Task: estimate the DFT-PBE result for gamma-CuBr in F-43m.
Answer: ΔEf -0.24 eV/atom
Experimentally, it has a formation enthalpy of -104.6 kJ/mol (sphalerite).

Task: estimate the LAK result for EuB₆ (europium hexaboride) in No. 221.
Answer: net magnetization 0.99 μB/atom
Experiment gives it a saturation moment per atom of 1 μB (cubic hexaboride).

Task: estimate the HSE06, corrected for spin-orbit coupling result for MnPt (platinum manganese) in No. 123.
Answer: ΔEf -0.84 eV/atom

Q: What does HSE06+D3 give for Tb₃Fe₅O₁₂ garnet (remark: 4f moments left out)?
A: The net magnetization is 0.25 μB/atom.
Experiment gives it a saturation moment per atom of 0.91 μB (garnet, saturation moment at 0 K).

Q: What does optB86b-vdW give for CsSbSe₂ in No. 14?
A: The V/N is 35.1 Å³ per atom.
Experiment gives it a volume of 35.65 Å³/atom (diffraction).

Task: estimate the AM05 result for hcp gadolinium metal.
Answer: cell parameter a 3.562 angstrom and c-axis length 5.677 angstrom
In the lab, it shows a = 3.634, c = 5.781 Å (α, hP2, 298 K).

Q: What does HSE06+D3 give for Na₆Si₃OS₈ in No. 14?
A: The cell parameter a is 6.641 angstrom, the b-axis length is 14.046 angstrom, the c-axis length is 17.038 angstrom and the unit-cell angle β is 112.70 degrees.

Task: estimate the DFT (r2SCAN) result for rhombohedral Bi2Te3 in R-3m.
Answer: highest vibrational frequency at Γ including longitudinal-transverse optical splitting 144 cm-1

Task: estimate the RPBE result for CaSnSiO5 in C2/c.
Answer: cell parameter a 6.907 angstrom, b-axis length 9.039 angstrom, c-axis length 7.350 angstrom and unit-cell angle β 113.95 degrees
Measurements on it find a = 6.668 Å (X-ray diffraction, on the paper's own axes).

Task: estimate the DFT-PBE result for antifluorite Mg2Sn in Fm-3m.
Answer: ΔEf -0.19 eV/atom
Experimentally, it has a formation enthalpy of -76.57 kJ/mol.

Task: estimate the optB88-vdW result for Cd₃As₂ (cadmium arsenide) in No. 142.
Answer: computed band gap Eg 0.00 eV
When it is measured, the optical gap is 0.08 eV (5 K, infrared reflectivity).

Q: What does mBJ give for Tb₄GaSbS₉ in No. 41 (structure from r2SCAN relaxation) (remark: 4f levels left out)?
A: The computed band gap Eg is 2.96 eV.
Experimentally, it has a band gap of 2.44 eV (orthorhombic).

Task: estimate the BLYP result for TbVO₄ (terbium vanadate) in No. 141.
Answer: V/N 14.2 Å³ per atom
Measurements on it find a volume of 13.44 Å³/atom (diffraction).

Task: estimate the revPBE+D3 result for orthorhombic yttrium trifluoride.
Answer: cell parameter a 6.195 angstrom, b-axis length 6.935 angstrom and c-axis length 4.768 angstrom
When YF3 (Pnma) is measured, a = 6.354, b = 6.854, c = 4.395 Å (diffraction, on the paper's own axes).

Task: estimate the rVV10 result for B2 ZrIr.
Answer: local spin moment on Ir 0.00 Bohr magnetons

Q: What does CAM-B3LYP give for K₃B₆O₁₀Cl (KBOC) in No. 160 (structure from r2SCAN relaxation)?
A: The computed smallest direct gap is 9.94 eV.